formula, symmetry, case, lab value, method, result
WMoS₂Se₂, Cm, "ε = +1.6% along [010], all other strain components zero", "WMoS2Se2 (alloy, P63/mmc): optical gap = 1.74 eV (nanostructure, UV-Vis absorbance)", HSE06@PBE, calculated lowest direct bandgap 1.826 eV
HfSnSe₂Te₂, Pm, (100)-plane biaxial strain: -1.2%, -, rev-vdW-DF2, "near-Fermi-level density of states (DOS, window half-width ≈ 0.2 eV) 0.254 states/eV per atom; strain energy 2.120 meV atom⁻¹; average in-plane stress (tensile positive) -0.977 GPa"
zinc blende ZnS, F4̄3m, "+1.5% shear, axes [001] and [110]", "unstrained ZnS (sphalerite, F-43m): band gap = 3.6 eV", GW (G₀W₀@PBE), calculated band gap E_g 3.4 eV
silicon carbide, Cm, -, SiC (6H): band gap = 3.0 eV (approximate value), SCAN, calculated band gap E_g 0.0 eV